Simulation summary

Hf2NbC3 (I4/mmm) | r2SCAN | electronic DOS in a window of about ±0.2 eV centered on the Fermi energy 0.217 states/eV per atom
L12 Fe3Pt (Pm-3m) | PBEsol | electronic DOS in a window of about ±0.4 eV centered on the Fermi energy 1.261 states/eV per atom | spin polarization P close to the Fermi level -24.19 % | maximum spin magnetic moment on a single atom 2.617 μ_B [measured: ordered moment = 2.7 μB (for Fe)]
Ag1 H4 K3 (#44) | M05 | theoretical bandgap 3.9 eV
Cu3 In2(0001) slab (#164), 5.4-Å-thick slab | r²SCAN+rVV10 (remark: doubtful) | electronic DOS in a window of about ±0.2 eV centered on the Fermi energy 0.413 states/eV per atom
Ag1 Au1 Cu2(110) slab (#47), 6.6-Å-thick slab | r2SCAN | electron work function 4.8 eV
Se4 Ti5 (#87), Fe on the Ti site (12-fold site), site fraction 1/15 | HSE06 | maximum spin magnetic moment on a single atom 3.112 μ_B
Bi2 Ge1 Mn1 S6 (#146), Mg on the Bi site (site 1 of 2), site fraction 1/6 | r2SCAN (remark: not the ground state) | mean distance between the dopant and its 6 nearest neighbours 2.634 Å
Sc4 Sr1 Zn5(101) slab (#123), 10.0-Å-thick slab | r²SCAN+SOC | electron work function 3.4 eV
O6 Ru1 Y3 (#148) | PBEsol+DMFT | largest long-lived d-shell local moment in the paramagnetic state 1.797 μ_B | largest instantaneous d-electron local moment 2.113 μ_B
Hf1 In1 Zr6 (#123), neutral In vacancy, 32-atom cell, chemical potentials of the pure elements | HSE06 (remark: doubtful: it includes the strain energy of another functional's geometry) | defect formation enthalpy ΔHf 3.8 eV
Hf2 Pt1 Se4 Te2, Bi on the Te site (next to 2 Hf and 1 Pt) in a sheet, site fraction 1/10 | r2SCAN | a 3.789 Å | length of lattice vector b 19.44 Å | distance between the outermost atomic planes 3.601 Å | mean distance between the dopant and its 3 nearest neighbours 2.999 Å | relative variation of the area per atom -0.767 %
Cu1 Ta1 Zn2(110) slab (#123), 5.9-Å-thick slab | r2SCAN | mean NN distance 2.559 Å | distance between the top and bottom atomic planes of the slab 4.001 Å | minimum distance between any two atoms 2.476 Å